{"formula": "A15 Nb3Sn", "sg": "Pm-3n", "xc": "PET-OMat-S (machine-learned potential)", "volume [A^3/atom]": 19, "lab value": "volume 18.33 Å³/atom (diffraction)"}
{"formula": "Ge2C", "sg": "I-4m2", "xc": "MACE-MPA-0 (machine-learned potential)", "volume [A^3/atom]": 15}
{"formula": "orthorhombic SrBaO4", "sg": "Cmmm, #65", "xc": "DFT (PBEsol)", "volume [A^3/atom]": 15}
{"formula": "tetragonal Nb2Ta", "sg": "I4/mmm, #139", "xc": "r2SCAN+SOC", "volume [A^3/atom]": 18}
{"formula": "tetragonal ZnRuSc4", "sg": "P4/mmm, #123", "xc": "r2SCAN meta-GGA", "volume [A^3/atom]": 20}
{"formula": "monoclinic Sn3Pd2Sr3", "sg": "C2/m, #12", "xc": "DFT (PBEsol)", "volume [A^3/atom]": 27}
{"formula": "monoclinic HgCd2Te3", "sg": "Cc, #9", "xc": "HSE06 hybrid DFT", "volume [A^3/atom]": 35}
{"formula": "orthorhombic Sc4La4Ge4CN", "sg": "Cmmm, #65", "xc": "PET-OMAD-S (machine-learned potential)", "volume [A^3/atom]": 22}